Computed values

1. Pt5S2Se8 [C2/m]: PBE+D3(BJ) formation enthalpy -0.39 eV/atom
2. BiSb3Se6 [Cm], two-dimensional (2D) nanosheet, thickness of 2 layers: LDA E_vac − E_VBM 5.62 eV
3. bismuth indium sulfide (BiInS3) [P21/m], (010) facet, film thickness 7.7 Å: PBEsol CBM depth below vacuum 3.91 eV
4. tin germanide (SnGe) [R-3m]: PW91 (remark: doubtful: it includes the strain energy of another functional's geometry) formation enthalpy 0.04 eV/atom
5. titanium orthosilicate (TiSiO4) [Cmmm], vanadium replacing Ti, site fraction 1/4: PBE a-axis length 6.290 Å, unit cell dimension b 6.328 Å, unit-cell parameter c 2.791 Å, mean dopant–neighbour distance over the 6 closest atoms 1.936 Å, change in average atomic volume -1.085 %
6. C, sheet: PBE workfunction 4.24 eV
7. InAlGaAs3 [C2221]: PBEsol a-axis length 5.796 Å, unit cell dimension b 17.46 Å, unit-cell parameter c 5.798 Å, density ρ 4.939 g/cm3, mean nearest-neighbour distance 2.489 Å, shortest interatomic distance 2.464 Å
8. indium gallium aluminum arsenide (InGa2Al3As6) [Pm], Zn replacing Ga (site 1 of 2), site fraction 1/4: PET-OMat-S (machine-learned potential) energy of substitution 0.49 eV
9. SnBiSbTe4 [C2/m], sheet, 2 layers: rev-vdW-DF2 E_vac − E_VBM 4.98 eV
10. diamond-cubic germanium: LDA density of states within about 0.4 eV of the Fermi energy 0.031 states/eV per atom, ω_max(Γ) of the simulation cell 292.8 cm-1
11. keatite (silica) [P43212], (001) facet, film thickness 9.1 Å: PBEsol calculated VBM–CBM gap 3.11 eV [experiment: bulk SiO2 (amorphous): band gap 8.9 eV (approximate)]
12. C3N3Nb4V2(100) slab [C2/m], film thickness 4.6 Å: PBEsol mean nearest-neighbour distance 2.030 Å, distance between the top and bottom atomic planes of the slab 3.123 Å, shortest interatomic distance 1.957 Å
13. lead iodide (PbI2) [Cmce], two-dimensional (2D) nanosheet, thickness of 2 layers: rev-vdW-DF2 E_vac − E_VBM 6.38 eV
14. titanium nitride (Ti3N2) [R-3c], (0001) facet, film thickness 9.5 Å: PET-OMat-S (machine-learned potential) surface formation energy 2.61 J m-2
15. PdTe2 [Pa-3], (111) surface, 11.4 Å film: PBEsol surface formation energy 0.61 J m-2
16. RuCuAl4 [P4/mmm], neutral Al vacancy, 24-atom cell: r2SCAN mean outward relaxation of the nearest neighbours around the defect -0.065 Å, max. displacement of host atoms 0.348 Å
17. In6SSe2Te3 [Cm], two-dimensional (2D) nanosheet, thickness of 2 layers: HSE06 calculated VBM–CBM gap 1.49 eV
18. Cd2SeTe [R3m], (11-20) surface, 4.5 Å film: HSE06@PBE E_vac − E_VBM 5.99 eV
19. TiNbO4 [Cmmm], (100) surface, 6.7 Å film: r2SCAN workfunction 4.68 eV
20. hafnium tantalum niobium nitride (Hf2TaNbN4) [P-6m2], Sn replacing Hf, site fraction 1/8: LDA density of states within about 0.4 eV of the Fermi energy 0.338 states/eV per atom
21. Co-Cu-Al compound CoCuAl [F-43m]: r2SCAN density of states within about 0.4 eV of the Fermi energy 1.027 states/eV per atom, spin polarization P close to the Fermi level -61.15 %
22. SeSn2Te(11-20) slab [R-3m], film thickness 4.3 Å: PBEsol surface formation energy 0.25 J m-2
23. β-MoNi4: PBE volume 11.7 A^3/atom [experiment: volume 11.66 Å³/atom (diffraction)]
24. hafnium zirconium nitride (Hf2Zr3N5) [C2/m], (100) facet, film thickness 4.6 Å: PBEsol calculated VBM–CBM gap 0.00 eV